Crystal	Symmetry	System	Method	Remark	Result	expt.
VS	P63/mmc	(11-20) surface	r²SCAN	-	surface energy σ 1.31 J/m2	-
B2S3	Imm2	-	r²SCAN	-	ρ 2.74 g cm⁻³; energy relative to competing phases 76 meV/atom; cohesive energy of the solid 4.67 eV/atom	B2S3 (monoclinic, P21/c): density = 1.93 g/cm³; B2S3 (phase not stated): cohesive energy = 4.4 eV per atom (heats of formation)
Ca2Th4P5	P-3m1	-	GGA-PBEsol	-	bulk elastic modulus 60 GPa	-
V2CrMnSi	P212121	-	r²SCAN	-	largest local moment 2.73 Bohr magnetons; volume magnetization μ_0M 0.00 T; absolute DOS spin polarization at E_F 0.00 %	-
Ti4VCN4	I4/mmm	-	r²SCAN	-	magnetization M 0.00 μ_B/atom	-
Mg5Al6O14	Pmma	-	GGA-PBEsol	-	enthalpy of formation -2.94 eV/atom	-
FeZn3	R-3m	-	r²SCAN	-	bulk elastic modulus 115 GPa	-
NiSnO3	R-3	-	r²SCAN+U	-	magnetization M 0.00 μ_B/atom	-
AlNbO4	I41md	temperature: 300	r²SCAN	-	maximum directional lattice thermal conductivity at room temperature from the Boltzmann transport equation with r2SCAN 7.01 W/(m·K); r2SCAN-BTE orientationally averaged lattice thermal conductivity at room temperature in the isotopically pure limit 6.51 W/(m·K); four-phonon scattering rate of heat-carrying phonons normalized to their total rate at room temperature (Boltzmann equation, r2SCAN functional) 11.6 %; MFP below which phonons contribute 50% of κ_lat at room temperature (r²SCAN, BTE) 10.8 nm; r2SCAN phonon thermal conductivity in the a direction at room temperature from Boltzmann transport theory 7.01 W/(m·K); r2SCAN lattice thermal conductivity κ_L in the b direction at room temperature from the phonon Boltzmann equation 7.01 W/(m·K)	AlNbO4 (C2/m): thermal conductivity = 2 W/(m K) (polycrystal, 90.6% dense, 298 K, laser flash with DSC heat capacity)
LuPd2Au2	Cmmm	-	r²SCAN	-	enthalpy of formation -0.73 eV/atom	-
15R-ZnS	R3m	-	TASK	-	calculated band-gap energy 3.86 eV	ZnS (phase not stated): band gap = 3.68 eV (300 K, direct)
SiAsS	P-1	-	DD-r²SCANH with spin-orbit coupling	-	DD-r²SCANH direct–fundamental gap difference E_g,dir − E_g 0.59 eV	-
SF4	P-421m	-	HSE06+D3	-	volume per atom 17.0 A^3/atom	-
ordered GaGeSe0.5S0.5	R3m	-	r²SCAN+D4	-	magnetization M 0.00 μ_B/atom	-
BaLaScZrO6	Pmc21	-	r²SCAN	-	optical dielectric constant 4.57; minimum optical phonon frequency at q = 0 74 1/cm; maximum zone-center phonon frequency with LO-TO splitting 760 1/cm; mean infrared-active phonon frequency 149 1/cm	-
Cu2FeRhO4	P2/m	gap: HSE06, wavelength: 193, thickness: 500	r²SCAN+U with independent particles and HSE06's gap, at long wavelengths	-	independent-particle refractive index in the long-wavelength limit 2.71; Δn(ω→0) in the IPA 0.153	-
BeGeN2	P-4m2	carriers: holes	a thermal average over PBEsol's bands (fitted to HSE06's, with spin-orbit coupling)	-	hole transport effective mass m*_σ from HSE06 bands 0.854 m_0	-
tetragonal beta-Bi2O3	-	-	r²SCAN	-	volume per atom 17.4 A^3/atom	volume = 16.88 Å³/atom (diffraction)
MgBeSiO4	Pnma	-	r²SCAN	without LO-TO splitting	maximum zone-center phonon frequency (no LO-TO splitting) 1049 1/cm	-
MnFeSi2	P21	-	r²SCAN	-	largest local moment 2.22 Bohr magnetons; volume magnetization μ_0M 0.79 T; absolute DOS spin polarization at E_F 74 %; lowest energy among non-FM spin configurations, referenced to FM 8 meV per magnetic atom	-
Li2CuVSe2S2	Cmm2	-	r²SCAN	-	ρ 2.93 g cm⁻³; energy relative to competing phases 18 meV/atom; cohesive energy of the solid 3.85 eV/atom	-
L10 CuAu	P4/mmm	-	r²SCAN+rVV10	-	degree of current spin polarization (negative when minority-spin dominated) 0.00 %; rms Fermi velocity 12.27 10⁵ m/s; smallest unscreened plasma frequency for any polarisation direction 8.62 eV; ρλ 7.9 10⁻¹⁶ Ω m²; ρ_0λ along the optimal transport axis 7.6 10⁻¹⁶ Ω m²; ρλ along the worst axis 8.6 10⁻¹⁶ Ω m²	-
BeSiS3	C2221	-	Slack's formula on r²SCAN+rVV10's elastic constants	-	κ_L (Slack, 300 K) 12.8 W/(m·K)	-
Mg6Ti2TaO5N4	P-3m1	-	r²SCAN	-	spectral width of the transparent region above the lowest plasmon frequency 0.00 eV; spectral bandwidth of optical hyperbolicity 0.69 eV; C*_ab 46; L* 62; CIELAB a* 24; yellowness (b*) 39	-
ordered MgIn1.5Al0.5O4	C2/m	-	r²SCAN	-	calculated band-gap energy 2.37 eV	-
Pb3Zn3W2O12	Ia-3d	-	r²SCAN+U	-	ρ 8.53 g cm⁻³; energy relative to competing phases 17 meV/atom	-
MnGe7O16	Immm	temperature: 300	r²SCAN	-	four-phonon scattering rate of heat-carrying phonons normalized to their total rate at room temperature (Boltzmann equation, r2SCAN functional) 2.6 %; MFP below which phonons contribute 50% of κ_lat at room temperature (r²SCAN, BTE) 101.1 nm	-
Rb2Au5In8	P-3m1	-	r²SCAN	-	ρ 8.11 g cm⁻³; energy relative to competing phases 34 meV/atom; cohesive energy of the solid 2.81 eV/atom; electronic density of states at the Fermi level N(E_F) 0.32 per eV per atom	-
Al3V8(BO3)11	R32	temperature: 300	Boltzmann equation in r²SCAN	-	⟨Γ/ω⟩ (phonon BTE, r2SCAN, 300 K) 0.80 %; wave-like tunneling fraction of the lattice thermal conductivity at room temperature from the Boltzmann transport equation with r2SCAN 7.28 %	-
ReAsS	Pmn21	-	r²SCAN+rVV10	-	G-modulus 135 GPa; modulus of elasticity in tension 322 GPa	-
Pb4Hf3TiO12	Pc	-	r²SCAN	-	G-modulus 60 GPa; modulus of elasticity in tension 156 GPa	-
KNbTe2	P63/mmc	-	r²SCAN+rVV10	-	enthalpy of formation -0.80 eV/atom	-